DFT results

Task: estimate the GFN1-xTB (tight binding) result for Ge5Si2 (#160) (at 4.5 GPa).
Answer: mean atomic volume 22.4 Å^3/atom

Q: What does PBEsol give for Li3AuCl4 (R3m) (remark: doubtful)?
A: The harmonic average of the effective mass of holes over crystal directions is 3.418 m_0.

Task: estimate the MS-B86bl result for D8m W5Si3 (+0.8% biaxial strain in the (110) plane).
Answer: D(E) averaged from about 0.4 eV below to about 0.4 eV above E_F 0.575 states/eV per atom

Task: estimate the rSCAN result for the potassium silver titanium selenide K2Ag2TiSe4 (#21).
Answer: formation enthalpy -1.05 eV atom⁻¹

Task: estimate the HSE06 result for the Zr-Au compound ZrAu3 (#59) (+3% biaxial strain in the (010) plane, other dimensions held).
Answer: D(E) averaged from about 0.2 eV below to about 0.2 eV above E_F 0.422 states/eV per atom, energy relative to the unstrained structure 33.10 meV per atom and ⟨σ_∥⟩ (tension positive) 8.987 GPa

Q: What does MVS give for MoTa2Se4Te2 (#156)?
A: The D(E) averaged from about 0.2 eV below to about 0.2 eV above E_F is 0.605 states/eV per atom.

Q: What does PBEsol give for ordered GeSe0.25Te0.75 (#8)?
A: The calculated smallest valence-to-conduction band gap at the same k-point is 0.461 eV.

Q: What does GFN1-xTB (tight binding) give for wurtzite InP (#186) (-2.4% biaxial strain in the (10-10) plane)?
A: The mean atomic volume is 26.0 Å^3/atom.
In the lab, unstrained InP (F-43m) shows a volume of 25.41 Å³/atom (diffraction).